Q: What does a learned potential, on a structure that the potential relaxed and DFT didn't give for B6 Si1 [No. 12]?
A: The mean atomic volume of the structure optimised with a machine-learned potential and not with DFT is 9.09 A^3/atom, the E_f (MLIP energy and geometry, not DFT-relaxed) is 0.217 eV per atom and the machine-learned force field energy above the hull of competing phases (MLFF-optimised geometry, not optimised by DFT) is 237 meV/atom.
In the lab, B6 Si1 (Pm-3m) shows a volume of 10.06 Å³/atom (diffraction). In the lab, B6 Si1 (phase not stated) shows a formation enthalpy of -117 kJ/mol.

Q: What does r2SCAN give for LiLaGe (lithium lanthanum germanide) [No. 216] (NSP calculation)?
A: The formation enthalpy is -0.57 eV per atom.

Task: estimate the r2SCAN+rVV10 result for B1 Fe1 Se3 [No. 12].
Answer: mass density 5.54 g/cc, energy relative to the most stable decomposition products 144 meV/atom, atomization energy per atom 4.02 eV per atom and N(EF) 0.26 per eV per atom

Task: estimate the r2SCAN result for the Nb-Fe-Co-Be compound NbFe12Co3Be32 [No. 119].
Answer: net spin moment 0.66 μ_B/atom

Q: What does HSE06 give for Cu1 F1 Li1 O3 P1 [No. 62]?
A: The calculated band gap Eg is 4.35 eV.

Task: estimate the r2SCAN result for the Y-Co-Al compound Y3Co13Al2 [No. 65].
Answer: calculated band gap Eg 0.00 eV

Task: estimate the r2SCAN result for a (103) slab of Fe-Rh-Al compound Fe3RhAl4 [No. 123].
Answer: E_surf 2.12 J m-2

Q: What does HSE06 give for Ca1 F1 Nb1 O3 [No. 33]?
A: The calculated band gap Eg is 5.60 eV.

Task: estimate the r2SCAN+U result for MnSeO3 [Pnma].
Answer: elastic shear modulus 43 GPa and Young's modulus E 111 GPa

Q: What does r2SCAN give for Cu2IrO4 (copper iridium oxide) [No. 2]?
A: The mass density is 7.54 g/cc, the energy relative to the most stable decomposition products is 147 meV/atom, the atomization energy per atom is 4.45 eV per atom and the N(EF) is 0.09 per eV per atom.

Q: What does r2SCAN give for C15 TiCo2?
A: The V/N is 12.5 A^3/atom.
In the lab, TiCo2 (Fd-3m) shows a volume of 12.55 Å³/atom (diffraction).

Task: estimate the r2SCAN result for In2AlN2 (indium aluminum nitride) [No. 6].
Answer: mass density 6.07 g/cc, energy relative to the most stable decomposition products 54 meV/atom, atomization energy per atom 4.23 eV per atom and N(EF) 0.09 per eV per atom

Task: estimate the r2SCAN+U+rVV10 result for MnSnVO6 [Pbcn] (remark: the magnetic order is undecided).
Answer: net spin moment 0.11 μ_B/atom

Task: estimate the r2SCAN result for Sr4SnW2O12 (strontium tin tungsten oxide) [No. 148].
Answer: formation enthalpy -2.80 eV per atom

Task: estimate the r2SCAN result for a (110) slab of Mn22GaB6 (manganese gallium boride) [No. 216].
Answer: E_surf 2.04 J m-2

Task: estimate the r2SCAN result for Ca2TaVO6 (calcium tantalum vanadium oxide) [No. 14].
Answer: calculated direct gap Eg^dir 0.81 eV

Q: What does PBEsol+DMFT at 600 K with U = 4.5 eV and a fixed double counting, paramagnetic give for the Pd-Ni-In compound Pd2NiIn [No. 225] (u: 4.5, double counting: fixed, kelvin: 600)?
A: The DMFT gap in the paramagnetic phase is 0.0 eV, the mass enhancement m*/m from DFT+DMFT is 1.30, the DMFT-calculated electronic heat capacity coefficient per f.u. is 6.7 mJ/(mol K²), the max. long-lived local moment mz (DMFT, PM phase) is 0.20 μ_B and the largest instantaneous local magnetic moment along one axis from DMFT is 1.02 μ_B.

Task: estimate the HSE06 result for K5TbCu8F32 (potassium terbium copper fluoride) [No. 89].
Answer: formation enthalpy -2.05 eV per atom

Q: What does HSE06 give for F4 Si1 [No. 217]?
A: The calculated band gap Eg is 10.29 eV.

Task: estimate the r2SCAN result for AgGa2ZrO6 (silver gallium zirconium oxide) [No. 13].
Answer: V/N 11.5 A^3/atom

Q: What does r2SCAN+U give for CuV2O6 (copper vanadium oxide) [No. 2]?
A: The formation enthalpy is -1.99 eV per atom.

Q: What does r2SCAN+U give for Cs23Ca3GdNi4F48 [Cm]?
A: The V/N is 21.7 A^3/atom.

Task: estimate the r2SCAN+rVV10 result for Cu2Hg2O5 (copper mercury oxide) [No. 123].
Answer: maximum atomic magnetic moment μ_max 0.33 μ_B, magnetization 0.11 T, absolute spin polarisation at the Fermi level 74 % and lowest energy among non-FM spin configurations, referenced to FM 9 meV per magnetic atom

Task: estimate the r2SCAN result for a (211) slab of Ca2TiReO6 (calcium titanium rhenium oxide) [No. 14].
Answer: E_surf 1.44 J m-2